First-principles data

Within r2SCAN+rVV10, monoclinic BiTeSe4 (20-1) (P2/m, No. 10) is found to have a work function of 4.90 eV.
Within DFT-r2SCAN, Hf2Zr2N3 (C2/m) is found to have a density of 10.19 g/cm³, an energy above competing phases of 31 meV/atom, a cohesive energy of 7.18 eV/atom and a states at Fermi level of 0.35 per eV per atom.
rhombohedral BaSr2(PO4)2 (R-3m, No. 166) was studied in DFT-r2SCAN, where its volume equals 13.3 Å³/atom.
NbV2C (P63/mmc) was studied in DFT-r2SCAN, where its volume equals 12.8 Å³/atom.
tetragonal Cu2InBSe4 (I-4, No. 82) was studied in DFT-r2SCAN, where its formation energy equals -0.35 eV/atom.
hexagonal Nb3AlC2 (P6_3/mmc, No. 194) was studied in DFT-r2SCAN, where its density equals 6.79 g/cm³, its energy above competing phases equals 1 meV/atom, its cohesive energy equals 6.98 eV/atom and its states at Fermi level equals 0.24 per eV per atom.
Within r2SCAN+rVV10, SmBiS3 (Pnma) is found to have a volume of 23.9 Å³/atom.
cubic Y8Ni8CuBi7 (F-43m, No. 216) was studied in DFT-r2SCAN, where its shear modulus equals 44 GPa and its Young's modulus equals 113 GPa.
monoclinic Gd3BiO3 (100) (C2/m, No. 12) was studied in DFT-r2SCAN, where its adsorption energy of whole N2 in r2SCAN equals -0.53 eV.
Within DFT-r2SCAN, Ca2PtN2 (I4/mmm) is found to have a largest atomic moment of 0.51 μB, a magnetisation of 0.00 T and a lead of parallel spins over the best other order of -120 meV per magnetic atom.
Within DFT-r2SCAN, tetragonal MnNiAl2 (103) (I4/mmm, No. 139) is found to have a work function of 3.88 eV.
In the lab, Mg3N2 (anti-bixbyite, Ia-3) shows a band gap of 2.8 eV. Mg3N2 (P-3m1) was studied in DFT-HSE06, where its calculated least direct gap equals 2.81 eV.
tetragonal Ag8Se (I4/mmm, No. 139) was studied in DFT-r2SCAN, where its density equals 9.76 g/cm³, its energy above competing phases equals 40 meV/atom, its cohesive energy equals 2.84 eV/atom and its states at Fermi level equals 0.22 per eV per atom.
Within DFT-r2SCAN, orthorhombic Pt31HfS32 (001) (Imm2, No. 44) is found to have a surface energy of 1.06 J/m2.
tetragonal MgGa2SiN4 (I-42m, No. 121) was studied in HSE06 with spin-orbit coupling where it matters, at 300 K, where its density-of-states mass of the electrons in HSE06 equals 0.30 mₑ.
Within DFT-r2SCAN, scheelite-type ZrGeO4 (114) is found to have a surface energy of 1.32 J/m2.
cubic Ni3Cu (Pm-3m, No. 221) was studied in DFT-r2SCAN, where its net magnetic moment equals 0.43 μB/atom.
Within DFT-r2SCAN, Ca5Ga6O14 (Cmc21) is found to have a bulk modulus of 106 GPa.
tetragonal Hf3Zr2Si4 (101) (P4_12_12, No. 92) was studied in DFT-r2SCAN, where its work function equals 4.43 eV.
Within DFT-r2SCAN, orthorhombic Mn3Fe (110) (Pmmm, No. 47) is found to have an adsorption energy of O by r2SCAN of -1.43 eV, an adsorption energy of C by r2SCAN of 1.81 eV and an adsorption energy of C less that of O by r2SCAN of 3.24 eV.
Within DFT-r2SCAN, orthorhombic La3Pd2Cu3 (010) (Cmcm, No. 63) is found to have a surface energy of 0.92 J/m2.
monoclinic Zr5N6 (C2/m, No. 12) was studied in DFT-r2SCAN, where its net magnetic moment equals 0.00 μB/atom.
Within the study of doping limits (r2SCAN+rVV10, against HSE06's band edges), cubic spinel AgIn5S8 (F-43m, No. 216) is found to have a n-type doping limit below the conduction-band bottom of -0.713 eV and a p-type doping limit above the valence-band top of 0.70 eV.
Within RPBE, the (10-11) surface of Ni4Sb3Te5 (R3) (remark: on the Te side of (10−11), next to Ni and Te) is found to have an energy of H2's fragments side by side in RPBE of 0.91 eV.
rhombohedral Ca7MgZr8(BO3)16 (R-3, No. 148) (no spin) was studied in PBE0, where its volume equals 11.2 Å³/atom.
In experiments on Ca3Mn2O7 (Cmc21), the volume is 11.10 Å³/atom (298 K, diffraction). Within DFT-HSE06, Ruddlesden–Popper Ca3Mn2O7 (Cmc2_1, No. 36) is found to have a volume of 11.0 Å³/atom.
cubic In7Ga24ZrN32 (P-43m, No. 215) was studied in r2SCANh, where its net magnetic moment equals 0.00 μB/atom.
triclinic In5SnSb3Te (P1, No. 1) was studied in r2SCAN+rVV10, where its shear modulus equals 20 GPa and its Young's modulus equals 52 GPa.
SrPo (Fm-3m) was studied in DFT-HSE06, where its calculated least direct gap equals 2.33 eV and its calculated band gap with spin-orbit coupling equals 1.43 eV.
Within DFT-r2SCAN, Pd2Si (I4/mmm) is found to have a net magnetic moment of 0.00 μB/atom.
Within DFT-r2SCAN, tetragonal TmMn4Al8 (I4/mmm, No. 139) is found to have a bulk modulus of 98 GPa.
orthorhombic Mg3TiO2(BO3)2 (Pmc2_1, No. 26) was studied in r2SCAN+rVV10, where its shear modulus equals 74 GPa and its Young's modulus equals 190 GPa.